Simulation summary

ScSbSeTe2 in R3m, (0001) in-plane biaxial strain of -1% by LDA (remark: doubtful) -> density of electronic states g(E) within roughly 0.2 eV on either side of the Fermi level 0.026 states/eV per atom
Pd2NiZn intermetallic in Pmm2 by SevenNet-0 (machine-learned potential) -> isotropic shear modulus μ (Hill approximation) 39.38 GPa, isotropic Young's modulus in the Voigt–Reuss–Hill (VRH) scheme 109.4 GPa, Poisson's ratio from the Hill-averaged bulk and shear moduli 0.389, vL (polycrystal) 4.665 km s⁻¹, vt (polycrystal) 1.986 km s⁻¹, Debye characteristic temperature from elastic data 277.2 K
LiNb2AgO6 (lithium niobium silver oxide) in R32, under uniaxial strain of +2% in the [0001] direction by PET-OMat-S (machine-learned potential) -> mean atomic volume 12.0 Å^3/atom
CdCl2 (cadmium chloride), sheet by PBEsol -> CBM depth below vacuum 3.90 eV
TaTiGe2 (tantalum titanium germanide) in Pmmn, same cell size and shape as HfTiGe2 by PBEsol -> density of electronic states g(E) within roughly 0.4 eV on either side of the Fermi level 0.525 states/eV per atom
4H-lead iodide by GW (G0W0@PBE) -> theoretical min. direct gap 3.110 eV; vs experiment: PbI2 (P63mc): band gap = 2.54 eV (nanostructure, 6 nm, 4 K, band-edge exciton photoluminescence peak wavelength)
rocksalt strontium selenide by HSE06@PBE -> theoretical band gap 3.15 eV; vs experiment: band gap = 3.81 eV (single crystal, optical spectra)
Co2Cu intermetallic in P-3m1, (0001) in-plane biaxial strain of +3% by PBE -> density of electronic states g(E) within roughly 0.2 eV on either side of the Fermi level 0.713 states/eV per atom, average Fermi velocity 3.806 10⁵ m/s, spin polarisation near the Fermi level -54.05 %, maximum atom-resolved spin moment 1.654 Bohr magnetons
rutile TiO2 in P42/mnm, +1.8% shear strain between [110] and [001] by PBEsol -> directional harmonic mean hole mass ⟨1/mh*⟩⁻¹ 2.990 m_0, ΔE vs. the undeformed cell 1.106 meV/atom, tangential stress 2.139 GPa; vs experiment: unstrained TiO2 (anatase, I41/amd): hole mass = 0.8 m_e
Cs2SeBr6 (cesium hexabromoselenate) in Fm-3m by LDA -> theoretical min. direct gap 1.967 eV
WO3 (tungsten trioxide) in Pm-3m, under uniaxial strain of +1.5% in the [111] direction by PBE0@PBE -> theoretical min. direct gap 3.715 eV; vs experiment: unstrained WO3 (P21/c): smallest direct gap = 3.5 eV (direct optical gap, photoelectrochemical)
Pd3Fe in Pm-3m, on the lattice of Ni3Fe by r2SCAN+rVV10 -> density of electronic states g(E) within roughly 0.2 eV on either side of the Fermi level 0.614 states/eV per atom, average Fermi velocity 4.277 10⁵ m/s, spin polarisation near the Fermi level -46.47 %, maximum atom-resolved spin moment 3.213 Bohr magnetons; vs experiment: unstrained Pd3Fe (Cu3Au type, Pm-3m): ordered moment = 3.1 μB (for Fe, atomically ordered, neutron diffraction)
TaIrO4 in P21/c, at 20 GPa by r2SCAN+D3(BJ)-ATM (remark: doubtful) -> directional harmonic mean hole mass ⟨1/mh*⟩⁻¹ 1.081 m_0
AsSb3 in Cm, (100) in-plane biaxial strain of +1% by PBE (remark: doubtful) -> density of electronic states g(E) within roughly 0.2 eV on either side of the Fermi level 0.062 states/eV per atom
CoPt2Ni2Si4 (cobalt platinum nickel silicide) in P3m1, uniaxial ε_[0001] = +1%, ε⊥ = 0 by r2SCAN -> density of electronic states g(E) within roughly 0.2 eV on either side of the Fermi level 0.458 states/eV per atom
Al2Te3 (aluminum telluride) in R3, +4.5% shear, axes [1-100] and [0001] by BLYP -> theoretical min. direct gap 0.622 eV; vs experiment: unstrained Al2Te3 (hexagonal, P63mc): band gap = 2.3 eV
FePS3 (iron phosphorus trisulfide) in C2/m, (001) in-plane biaxial strain of -2.4% by LDA (remark: not the ground state) -> mean atomic volume 15.5 Å^3/atom; vs experiment: unstrained FePS3 (C2/m): volume = 19.73 Å³/atom (diffraction)
TlScS2 (thallium scandium sulfide) in P63/mmc, (0001) in-plane biaxial strain of -1% by PBEsol (remark: without LO-TO splitting) -> highest-frequency Γ mode without LO–TO splitting 369 cm^-1
ordered CdS0.5Se0.5 in Pm by BLYP -> mean atomic volume 29.6 Å^3/atom
GaAl5N5As in P3m1 by rVV10 -> lattice parameter along the a axis 3.117 angstrom, cell parameter along the c axis 18.72 angstrom, ρ 3.685 g/cm3, nearest-neighbor distance averaged over all atoms 1.960 angstrom
AlB7N8 in Cm, (001) in-plane biaxial strain of +3% by GFN1-xTB (tight binding) -> ΔE vs. the undeformed cell 26.85 meV/atom, mean in-plane stress σ∥ (positive = tensile) 20.91 GPa
TlPbI3 (thallium lead iodide) in Cmcm by PET-MAD-S 1.6 (machine-learned potential) -> ΔEf -0.92 eV per atom
ordered W0.5Mo0.5Se2 in P-6m2, under uniaxial strain of -2.25% in the [0001] direction by LDA -> mean atomic volume 19.0 Å^3/atom
rock-salt YBi in Fm-3m by PBE (remark: without LO-TO splitting) -> highest-frequency Γ mode without LO–TO splitting 138 cm^-1
wurtzite-derived zinc silicon nitride, under uniaxial strain of -3% in the [001] direction by PET-MAD-S 1.6 (machine-learned potential) -> mean atomic volume 10.1 Å^3/atom
MoMnO4 (molybdenum manganese oxide) in Cmmm by PBE -> magnetic moment per atom 0.69 Bohr magnetons per atom
Hf2SSe2Te in P3m1, +3.38% shear strain between [11-20] and [0001] by PBE+D3(BJ) -> ΔE vs. the undeformed cell 1.211 meV/atom, tangential stress 0.467 GPa
ordered WS1.75Se0.25 in P3m1, under uniaxial strain of -2% in the [11-20] direction by GFN1-xTB (tight binding) (remark: doubtful: it relaxed to a cell whose proportions differ from the given one's by over 8%) -> theoretical band gap 1.38 eV
GaAlO3 in R32, at 7.5 GPa by PBE -> mean atomic volume 9.1 Å^3/atom
InAu3O2 (indium gold oxide) in Pmma by PBE -> mean atomic volume 20.1 Å^3/atom
Ga4TeSeS2 in Fmm2, -1.5% uniaxial strain along [001] by PET-OMAD-S (machine-learned potential) -> ΔE vs. the undeformed cell 0.318 meV/atom, uniaxial stress (tension positive) -0.389 GPa
ordered Ta0.5Nb0.5P in Imm2, +1.6% equibiaxial strain in (001), other strain components zero by PBE -> theoretical band gap 0.00 eV